Simulation summary

MACE-MPA-0 (machine-learned potential) gives Cd3BiPAs2 [P-6m2] a volume per atom of 31.7 Å^3/atom.
PET-OMat-S (machine-learned potential) gives Nb3AsP2 [Imm2] (+1% uniaxial strain along [100]) a volume per atom of 16.8 Å^3/atom.
GGA-PBE gives ordered Sn0.5Si0.5O2 [P6_3] (-2% equibiaxial strain in (0001)) a volume per atom of 19.2 Å^3/atom.
PET-OMAD-S (machine-learned potential) gives Pb2HgSn2Te5 [P4mm] (-1% biaxial strain in the (001) plane) a volume per atom of 30.0 Å^3/atom.
GGA-PBE predicts that MnFe3PdNi3 [P4mm] (-0.5% uniaxial strain along [110]) has a volume per atom of 12.2 Å^3/atom.
GGA-PBE gives ZrSi (zirconium monosilicide) [Cmmm] a volume per atom of 18.2 Å^3/atom. In the lab, ZrSi (Cmcm) shows a volume of 17.49 Å³/atom (diffraction).
GGA-PBE gives ferrite (iron) a volume per atom of 11.3 Å^3/atom. In experiments on it, the volume is 11.70 Å³/atom (8 K, diffraction).
GGA-PBE predicts that Ba3La2Bi3 [P-4m2] has a volume per atom of 41.7 Å^3/atom.
r²SCAN predicts that matlockite-type SrFBr has a volume per atom of 22.0 Å^3/atom.
LDA gives Ga6O [R-3m] a volume per atom of 20.2 Å^3/atom.
PET-OMat-S (machine-learned potential) predicts that CoRu3Si4 [Pm] (at 2 GPa) has a volume per atom of 13.1 Å^3/atom.
PBE+U gives EuRhGaAl3 [Pmma] a volume per atom of 19.2 Å^3/atom.